Crystal	Space group	Theory	Atomic volume [Å³ per atom]	experiment
(H$_3$O)$_2$LiTiF$_6$	C2/m	r2SCAN+U+rVV10	9.2	-
NiAuSb$_4$	P2$_1$/c	r2SCAN meta-GGA	22.8	-
In$_2$SnTe$_4$	I$\bar{4}$	r2SCAN+rVV10	35.3	-
LiInBr$_4$	P$\bar{4}$2c	r2SCAN+rVV10	31.2	-
Hf$_4$NbRu$_5$	P4/mmm	r2SCAN meta-GGA	16.6	-
YSc$_3$Hf	P$\bar{1}$	r2SCAN meta-GGA	25.7	-
C13H10CdFNO5	P-1	r2SCAN+rVV10	10.2	-
Sc$_2$IrGa$_2$	P4/mbm	r2SCAN meta-GGA	17.3	-
KSn$_2$Se$_4$	Cm	r2SCAN+rVV10	32.3	-
Cu$_3$(SeO$_3$)$_2$Br$_2$	C2/m	r2SCAN+rVV10	16.2	-
CaPdNpSe$_3$	P2$_1$/m	r2SCAN meta-GGA	24.8	-
beta2-UNa<sub>2</sub>F<sub>6</sub>	-	r2SCAN+U	12.7	UNa2F6 (P3): volume 13.01 Å³/atom (diffraction)
NaNb4(PO4)6	R-3	r2SCAN meta-GGA	14.0	-
V$_2$NiB$_2$	P4/mbm	r2SCAN meta-GGA	9.3	-
Pb2CdUS6	R3	r2SCAN+rVV10	25.3	-
Ag$_3$NpCl$_8$	R$\bar{3}$m	r2SCAN+rVV10	25.3	-